Calculated properties

Formula; Symmetry; System; Theory; Remark; Result; measured
fcc rhodium; -; -; r²SCAN; -; mean atomic volume 13.8 Å³ per atom; volume 13.75 Å³/atom (diffraction)
β-NaFeO2-type lithium thiogallate; -; neutral S vacancy (V(S)) (site 2 of 2), 32-atom supercell, referenced to the pure elements; DFT-LDA; doubtful: it includes the strain energy of another functional's geometry; defect formation energy 3.07 eV; -
tetragonal strontium hafnate(100) surface; #140; 5.8 Å thick layer; GGA-PBEsol; -; IP 5.03 eV; -
rhombohedral Ge₃Si₃N₈; #166; neutral N vacancy (V(N)) (next to 3 Ge and 1 Si), 28 atoms per supercell; LAK; -; "calculated widest DOS gap near the Fermi level E_F 1.416 eV; calculated gap between the highest occupied and lowest unoccupied levels 0.000 eV"; -